DFT results

r2SCAN predicts that C14 GdRu2 has an a of 5.271 Å and a cell length c of 8.928 Å. In the lab, it shows a = 5.276, c = 8.904 Å (MgZn2 type (C14)). BEEF-vdW gives BaHgSe2 [Pmc21, no. 26] an a of 4.471 Å, a unit-cell parameter b of 15.282 Å and a cell length c of 7.795 Å. As measured, BaHgSe2 (Pmc21) has a = 4.358, b = 14.881, c = 7.59 Å (153 K, diffraction, on the paper's own axes). SCAN predicts that body-centered cubic Mo has an a of 3.144 Å. When it is measured, a = 3.147 Å (body-centred cubic). PBE+D3 gives Be2(BO3)(OH) [Pbca, no. 61] (remark: of the electrons alone, at long wavelengths) a refr. index of 1.63 and a double refraction of 0.0843. Experiment gives it a refractive index of 1.6 (hambergite) and a size of the birefringence of 0.072 (hambergite, single crystal, at 589 nm, natural mineral). r2SCAN gives orthorhombic Sb2S3 a cell volume per atom of 26 A^3/atom. In experiments on Sb2S3 (Pnma), the volume is 24.37 Å³/atom (diffraction). HSE06 predicts that ordered In0.5Al0.5P [I-42d, no. 122] has a cell volume per atom of 23 A^3/atom. PBE gives MgS [F-43m] a cell volume per atom of 23 A^3/atom. As measured, MgS (Fm-3m) has a volume of 17.61 Å³/atom (diffraction). r2SCAN predicts that In2BP3O12 [P63/m, no. 176] has a calculated band-gap energy of 4.8 eV.